Within GGA-PBEsol, vanadium incorporated on the Zr sublattice in a sheet of S2Zr (with 11.1% vanadium) (remark: doubtful) is found to have a calculated largest energy gap near the Fermi level of 0.236 eV. Within HSE, Ru incorporated on the Mg sublattice (RuMg) (site 1 of 2) in β-MgMoO4 in #12 (1 of 4 replaced) (remark: doubtful) is found to have a calculated largest energy gap near the Fermi level of 2.492 eV. Experiment gives MgMoO4 (C2/m) an optical gap of 4.97 eV (the energy at which the edge's Urbach tails converge, from 100 to 500 K, by optical absorption, on a single crystal). orthorhombic CrGaMgS4 in #74 was studied in HSE, where its calculated largest energy gap near the Fermi level equals 1.961 eV, its calculated E_gap (HOMO-LUMO) equals 1.961 eV and its maximum local spin moment equals 2.969 μ_B. H incorporated on the O sublattice (HO) (site 1 of 3) in triclinic MgMoO6Sr2 in #2 (1 of 24 replaced) was studied in HSE (remark: doubtful: the run may have ended in a false, metastable or unconverged electronic or spin state), where its calculated largest energy gap near the Fermi level equals 3.258 eV, its calculated E_gap (HOMO-LUMO) equals 0.000 eV and its maximum local spin moment equals 0.273 μ_B. In the lab, undoped MgMoO6Sr2 (P-1) shows an optical gap of 2.7 eV (at room temperature, from the onset of optical absorption). W incorporated on the Ti sublattice (WTi) (site 1 of 2) in hexagonal BaO3Ti in #194 (1 of 6 replaced) was studied in HSE, where its calculated largest energy gap near the Fermi level equals 3.102 eV and its calculated E_gap (HOMO-LUMO) equals 0.000 eV. When BaO3Ti (P4mm) is measured, the band gap is 3.3 eV (n-type). Within HSE, triclinic Li4O5Te in #2 is found to have a calculated largest energy gap near the Fermi level of 5.058 eV and a calculated E_gap (HOMO-LUMO) of 5.058 eV. tetragonal K2N4TiW in #82 was studied in r2SCAN+D3(BJ)-ATM, where its calculated largest energy gap near the Fermi level equals 2.276 eV and its calculated E_gap (HOMO-LUMO) equals 2.276 eV. Within GGA-PBEsol, Pb incorporated on the Ga sublattice (PbGa) (next to 1 In, 2 S and 1 Se) in a sheet of Ga3In3SSe5 (1 of 9 replaced) is found to have a calculated largest energy gap near the Fermi level of 0.740 eV and a calculated E_gap (HOMO-LUMO) of 0.000 eV. Within HSE, a neutral Ag-on-Rb antisite in RbLiAg2Br4 in I222 (32-atom cell) is found to have a calculated largest energy gap near the Fermi level of 2.676 eV and a calculated E_gap (HOMO-LUMO) of 2.676 eV. Within HSE, Mg substituting for Li (site 3 of 4) in Li4CuCl5 in R3m (1 in 16) is found to have a calculated largest energy gap near the Fermi level of 2.786 eV and a calculated E_gap (HOMO-LUMO) of 0.000 eV. triclinic Fe3Nb3O11S in #1 (near configuration) was studied in HSE (remark: not the ground state), where its calculated largest energy gap near the Fermi level equals 0.789 eV, its calculated E_gap (HOMO-LUMO) equals 0.563 eV, its net μ_spin per cell equals 28 μ_B and its maximum local spin moment equals 4.074 μ_B. Au incorporated on the Zn sublattice (AuZn) in zinc-blende SZn in #216 (with 12.5% gold) was studied in PBEsol+D3(BJ), where its calculated largest energy gap near the Fermi level equals 1.258 eV and its calculated E_gap (HOMO-LUMO) equals 0.000 eV. Measurements on undoped SZn (sphalerite, F-43m) find a band gap of 3.6 eV. tetragonal Ge8Si5Sn3 in #82 was studied in LDA, where its calculated largest energy gap near the Fermi level equals 0.354 eV and its calculated E_gap (HOMO-LUMO) equals 0.354 eV. Within mBEEF, a neutral Hf vacancy (VHf) in monoclinic HfMgN4Sc2 in #10 (32-atom supercell) is found to have a calculated largest energy gap near the Fermi level of 0.548 eV and a calculated E_gap (HOMO-LUMO) of 0.000 eV. trigonal S10Sn4Ti in #164 was studied in HSE06+D3(BJ), where its calculated largest energy gap near the Fermi level equals 1.211 eV and its calculated E_gap (HOMO-LUMO) equals 1.211 eV. Within HSE, a neutral Ag vacancy (VAg) (site 2 of 2) in monoclinic AgS2 in #9 (36-atom supercell) is found to have a calculated largest energy gap near the Fermi level of 2.643 eV and a calculated E_gap (HOMO-LUMO) of 0.000 eV. A neutral Ge vacancy (VGe) (site 1 of 2) in monoclinic Ge2HfO8Ti in #8 (36-atom supercell) was studied in r2SCAN+rVV10 (remark: doubtful), where its calculated largest energy gap near the Fermi level equals 1.916 eV. A neutral N vacancy (VN) (next to 1 Mg and 3 Sc) in tetragonal MgN8Sc6Sn in #111 (32-atom supercell) was studied in HSE, where its calculated largest energy gap near the Fermi level equals 1.077 eV, its calculated E_gap (HOMO-LUMO) equals 0.554 eV, its net μ_spin per cell equals 1 μ_B and its maximum local spin moment equals 0.064 μ_B. Within HSE, a neutral Te vacancy (VTe) (2-fold site) in tetragonal Al2Te3 in #109 (40-atom supercell) is found to have a calculated largest energy gap near the Fermi level of 1.906 eV and a calculated E_gap (HOMO-LUMO) of 1.906 eV. Experimentally, undoped Al2Te3 (phase not stated) has a band gap of 2.5 eV. Within AM05, tetragonal KLaO6Ti2 in #123 is found to have a calculated largest energy gap near the Fermi level of 1.801 eV and a calculated E_gap (HOMO-LUMO) of 1.801 eV. Se incorporated on the N sublattice (SeN) in trigonal C6Cd2N6Ru in #162 (1 of 18 replaced) was studied in r2SCAN+D3(BJ)-ATM (remark: doubtful: the cell isn't fully relaxed), where its calculated largest energy gap near the Fermi level equals 1.926 eV and its calculated E_gap (HOMO-LUMO) equals 0.795 eV. A neutral Mg vacancy (VMg) (site 3 of 3) in monoclinic Cd5Mg3Te8 in #6 (32-atom supercell) was studied in DSH, where its calculated largest energy gap near the Fermi level equals 1.224 eV, its calculated E_gap (HOMO-LUMO) equals 0.658 eV, its net μ_spin per cell equals 2 μ_B and its maximum local spin moment equals 0.400 μ_B. A neutral Cd vacancy (VCd) in ilmenite-type CdO3Sn (40-atom supercell) was studied in HSE, where its calculated largest energy gap near the Fermi level equals 2.279 eV, its calculated E_gap (HOMO-LUMO) equals 0.000 eV, its net μ_spin per cell equals 2 μ_B and its maximum local spin moment equals 0.269 μ_B. In the lab, undoped CdO3Sn (ilmenite, R-3) shows a band gap of 3.07 eV. Neutral Pt on the S site (PtS) (site 5 of 5) in monoclinic Pt2S7Sn2Te in #8 (24-atom supercell) was studied in r²SCAN, where its calculated largest energy gap near the Fermi level equals 0.847 eV and its calculated E_gap (HOMO-LUMO) equals 0.847 eV.